Simulation summary

trigonal Zr2S3Te (P3m1, no. 156)
functional: PBE+rVV10L
density of states within about 0.2 eV of the Fermi level: 0.521 states/eV per atom

cubic ZrP (zirconium monophosphide) (Fm-3m, no. 225), at 7.5 GPa
functional: WC
density of states within about 0.2 eV of the Fermi level: 0.442 states/eV per atom
mean Fermi velocity: 8.076 10⁵ m/s

monoclinic Nb2Mo3 (C2/m, no. 12), uniaxial strain ε = +1% along [100]
functional: r2SCAN+D3(BJ)
density of states within about 0.2 eV of the Fermi level: 0.529 states/eV per atom

rhombohedral TaMnMoP3 (R3, no. 146), keeping the TaWMoP3 lattice
functional: PBE
density of states within about 0.2 eV of the Fermi level: 0.692 states/eV per atom
spin polarisation near the Fermi level: 26.29 %
largest spin moment on one atom: 2.313 μB
Drude plasma energy (mean over directions): 2.682 eV
Drude plasma energy (in the basal plane): 2.501 eV
Drude plasma energy (along c): 3.011 eV

PtNi3GeSi3 (Pm)
functional: PW91
density of states within about 0.2 eV of the Fermi level: 0.301 states/eV per atom

L21 Ni2ZnGe, at 3 GPa
functional: r2SCAN
density of states within about 0.2 eV of the Fermi level: 0.432 states/eV per atom
mean Fermi velocity: 6.980 10⁵ m/s

L12 Cu3Ag (Pm-3m), +2% biaxial strain in the (001) plane, other dimensions held
functional: rVV10
density of states within about 0.2 eV of the Fermi level: 0.288 states/eV per atom

cubic Ti (titanium) (Fm-3m, no. 225)
functional: PW91
density of states within about 0.2 eV of the Fermi level: 1.718 states/eV per atom
mean Fermi velocity: 3.411 10⁵ m/s
shear modulus (Hill average): 34.41 GPa
Young's modulus (Hill average): 93.30 GPa
elastic constant C11: 128.2 GPa
elastic constant C12: 97.76 GPa
experiment: Ti (alpha, P63/mmc): Young's modulus = 105 GPa (polycrystal); Ti (α (hcp), P63/mmc): shear modulus = 45.6 GPa (293 K)

ε-Cu3Sn (Pmmn, no. 59)
functional: LDA
density of states within about 0.2 eV of the Fermi level: 0.252 states/eV per atom

diamond cubic tin
functional: PBE
density of states within about 0.2 eV of the Fermi level: 0.080 states/eV per atom
shear modulus (Hill average): 20.26 GPa
Young's modulus (Hill average): 51.31 GPa
elastic constant C11: 55.90 GPa
elastic constant C12: 26.92 GPa
elastic constant C44: 25.37 GPa
experiment: C11 = 69 GPa (gray tin, 300 K), C12 = 29.3 GPa (inelastic neutron scattering), C44 = 36.2 GPa (gray tin, 300 K); Sn (I41/amd): shear modulus = 18 GPa, Young's modulus = 55 GPa (polycrystal, rolled)

simple cubic bismuth
functional: PW91+SOC
density of states within about 0.2 eV of the Fermi level: 0.602 states/eV per atom
mean Fermi velocity: 12.21 10⁵ m/s

hexagonal Ni3AgBi (P-6m2, no. 187), keeping the Ni3InBi lattice
functional: LDA
density of states within about 0.2 eV of the Fermi level: 0.756 states/eV per atom

rhombohedral FeBSe3 (R-3c, no. 167)
functional: BLYP
remark: doubtful
density of states within about 0.2 eV of the Fermi level: 0.670 states/eV per atom

SnSi2 (I4/mmm)
functional: SCAN
density of states within about 0.2 eV of the Fermi level: 0.443 states/eV per atom
mean Fermi velocity: 12.66 10⁵ m/s

9R Li (R-3m), +2% uniaxial strain along [0001]
functional: PBEsol
density of states within about 0.2 eV of the Fermi level: 0.493 states/eV per atom
mean Fermi velocity: 7.769 10⁵ m/s

trigonal Ga3NAs2 (P3m1, no. 156), +1% [0001] uniaxial strain, lateral dimensions fixed
functional: PBE+D4
density of states within about 0.2 eV of the Fermi level: 0.108 states/eV per atom

RuMoCN (P-6m2), at 6 GPa
functional: r2SCAN
density of states within about 0.2 eV of the Fermi level: 0.659 states/eV per atom

Ba2Pd4PBi3 (P4mm)
functional: PBE
density of states within about 0.2 eV of the Fermi level: 0.567 states/eV per atom

tetragonal SrPd2As2 (P4/nmm, no. 129)
functional: r2SCAN
density of states within about 0.2 eV of the Fermi level: 0.469 states/eV per atom

hexagonal NiAs (nickel arsenide) (P63/mmc, no. 194), input structure: wurtzite (B4)
functional: PBE
remark: doubtful
density of states within about 0.2 eV of the Fermi level: 0.768 states/eV per atom
mean Fermi velocity: 5.085 10⁵ m/s

orthorhombic CuZn3Sn2 (Pmm2, no. 25), (100) in-plane biaxial strain of +1.5%
functional: PBE+SOC
density of states within about 0.2 eV of the Fermi level: 0.302 states/eV per atom

γ-zirconium monohydride
functional: revTPSS
density of states within about 0.2 eV of the Fermi level: 0.522 states/eV per atom
mean Fermi velocity: 3.669 10⁵ m/s

Co (Fm-3m), +1% uniaxial strain along [111]
functional: LDA
density of states within about 0.2 eV of the Fermi level: 1.280 states/eV per atom
mean Fermi velocity: 3.430 10⁵ m/s
spin polarisation near the Fermi level: -50.82 %
largest spin moment on one atom: 1.494 μB
energy relative to the unstrained cell: 1.516 meV/atom
uniaxial stress, positive in tension: 4.647 GPa
experiment: Co (cubic close-packed (fcc), nanocrystalline, Fm-3m): ordered moment = 1.8 μB (film, 21.6 nm, for Co, 300 K, SQUID magnetometry)

tetragonal La2Mn3AuSi4 (P-4m2, no. 115), (001) in-plane biaxial strain of +1.5%
functional: PBEsol
density of states within about 0.2 eV of the Fermi level: 0.668 states/eV per atom
spin polarisation near the Fermi level: -9.86 %
largest spin moment on one atom: 3.012 μB

tetragonal Pb2BiVO6 (P4/mmm, no. 123)
functional: PBEsol
remark: not the ground state
density of states within about 0.2 eV of the Fermi level: 0.198 states/eV per atom
spin polarisation near the Fermi level: 71.20 %
largest spin moment on one atom: 0.926 μB

cubic Ni (nickel) (Fm-3m, no. 225), uniaxial strain ε = +0.8% along [001]
functional: PBEsol
density of states within about 0.2 eV of the Fermi level: 1.652 states/eV per atom
mean Fermi velocity: 2.846 10⁵ m/s
spin polarisation near the Fermi level: -79.56 %
largest spin moment on one atom: 0.629 μB
energy relative to the unstrained cell: 0.343 meV/atom
uniaxial stress, positive in tension: 1.443 GPa
experiment: unstrained Ni (Fm-3m): ordered moment = 0.62 μB (for Ni, neutron scattering)

rhombohedral Ca2N (dicalcium nitride) (R-3m, no. 166)
functional: MS2
density of states within about 0.2 eV of the Fermi level: 0.297 states/eV per atom
mean Fermi velocity: 4.690 10⁵ m/s

B2 cobalt aluminide (Pm-3m, no. 221)
functional: revPBE
density of states within about 0.2 eV of the Fermi level: 0.442 states/eV per atom

cubic Pd2CoNi (Fm-3m, no. 225), at 6 GPa
functional: SCAN
density of states within about 0.2 eV of the Fermi level: 0.693 states/eV per atom
mean Fermi velocity: 3.859 10⁵ m/s
spin polarisation near the Fermi level: -71.62 %
largest spin moment on one atom: 2.159 μB

monoclinic RePtS4 (P2/m, no. 10)
functional: LDA
density of states within about 0.2 eV of the Fermi level: 0.516 states/eV per atom

β-brass (CuZn) (Pm-3m)
functional: PBE
density of states within about 0.2 eV of the Fermi level: 0.252 states/eV per atom
mean Fermi velocity: 13.40 10⁵ m/s
shear modulus (Hill average): 32.97 GPa
Young's modulus (Hill average): 90.50 GPa
elastic constant C11: 125.6 GPa
elastic constant C12: 114.9 GPa
experiment: shear modulus = 36.9 GPa (298 K, Hill average of single-crystal elastic constants, ultrasonic), C11 = 127.9 GPa (beta-brass, single crystal, 298 K, ultrasonic pulsing), C12 = 109.7 GPa (298 K, adiabatic); CuZn (bcc): Young's modulus = 98.067 GPa (polycrystal)

hcp molybdenum
functional: RPBE
density of states within about 0.2 eV of the Fermi level: 1.344 states/eV per atom
mean Fermi velocity: 4.987 10⁵ m/s